double perovskite LiLa2OsO6: theory against experiment

Curie-Weiss temperature. Calculations give -127 K with r²SCAN. Measurements give -154 K (from the magnetic susceptibility, on a polycrystal).